DFT results

## Sc2Tc3Fe (space group P63/mmc)
r2SCAN meta-GGA results
computed band gap: 0.0 eV

## tetragonal Cd₃BeTe₄ (space group I-42m)
HSE06 hybrid DFT results
computed band gap: 2.1 eV

## orthorhombic Li₄Sr₃P₄ (space group Immm)
HSE06 hybrid DFT results
computed band gap: 0.8 eV

## monoclinic CaLaCrVO₆ (space group Pc)
HSE06 hybrid DFT results
computed band gap: 2.8 eV

## LaRhTe (space group P63/mmc)
r2SCANh results
computed band gap: 0.0 eV

## orthorhombic La₃N₂Cl₃ (space group Cmcm)
HSE06 hybrid DFT results
computed band gap: 2.2 eV

## triclinic P₄O₇Se (space group P-1)
HSE06 hybrid DFT results
computed band gap: 4.6 eV

## rhombohedral SrBiMnFeO₆ (space group R3)
HSE06 hybrid DFT results
computed band gap: 3.0 eV

## monoclinic MgIn₂GeN₄ (space group Pc)
r2SCAN meta-GGA results
computed band gap: 1.4 eV

## ScAsS4 (space group P-1)
HSE06 hybrid DFT results
computed band gap: 2.1 eV

## LiCoCrO4 (space group Imma)
HSE06 hybrid DFT results
computed band gap: 2.0 eV

## tetragonal KAlH₄ (space group P4/mmm)
r2SCAN meta-GGA results
computed band gap: 3.1 eV

## monoclinic Y₂RhGa₃ (space group Cm)
HSE06 hybrid DFT results
computed band gap: 0.0 eV

## SrP (space group P-62m)
r2SCAN+rVV10 results
computed band gap: 0.7 eV

## rhombohedral Th₃As₂N₂ (space group R-3m)
r2SCAN meta-GGA results
computed band gap: 1.1 eV

## ZrCl4 (space group P2/c)
HSE06 hybrid DFT results
computed band gap: 4.8 eV

## tetragonal NaZn₂GaTe₄ (space group I-42m)
HSE06 hybrid DFT results
computed band gap: 2.0 eV

## tetragonal BaAg₂As₂ (space group I4/mmm)
HSE06 hybrid DFT results
computed band gap: 0.0 eV

## triclinic MnC₄N₄H₂₀Te₂ (space group P-1)
r2SCAN+rVV10 results
computed band gap: 1.6 eV

## NbV3O8 (space group P2/m)
HSE06 hybrid DFT results
computed band gap: 1.9 eV

## tetragonal LaBi₂O₄Br (space group P4/mmm)
r2SCAN meta-GGA results
computed band gap: 1.6 eV

## orthorhombic Co₃Ni₁₃ (space group Amm2)
r2SCAN meta-GGA results
computed band gap: 0.0 eV

## triclinic Na₂BSO₄F₃ (space group P-1)
HSE06 hybrid DFT results
computed band gap: 8.0 eV

## orthorhombic Ba₃SiI₂ (space group Fddd)
HSE06 hybrid DFT results
computed band gap: 0.6 eV

## triclinic Sn₅S₆ (space group P-1)
r2SCAN meta-GGA results
computed band gap: 0.8 eV

## trigonal Sc₂O₃ (space group P-3m1)
HSE06 hybrid DFT results
computed band gap: 5.2 eV
lab value: Sc2O3 (Ia-3): band gap 6.0 eV (approximate)

## monoclinic BiNiO₃ (space group P2₁/c)
r2SCAN meta-GGA results
computed band gap: 0.0 eV
lab value: BiNiO3 (triclinic distorted perovskite, P-1): band gap 1.1 eV (powder, soft X-ray emission and absorption)

## Si2H2S3 (space group P-421c)
DD-RSH-CAM results
computed band gap: 5.3 eV

## beta-NaGaO₂
HSE06 hybrid DFT results
computed band gap: 4.7 eV

## orthorhombic TmMnSi (space group Pnma)
r2SCAN meta-GGA results
remark: 4f levels left out
computed band gap: 0.0 eV

## HgZnSeS (space group R3m)
HSE06 hybrid DFT results
computed band gap: 1.2 eV

## monoclinic Al(SeH)Se (space group Pm)
HSE06 hybrid DFT results
computed band gap: 4.0 eV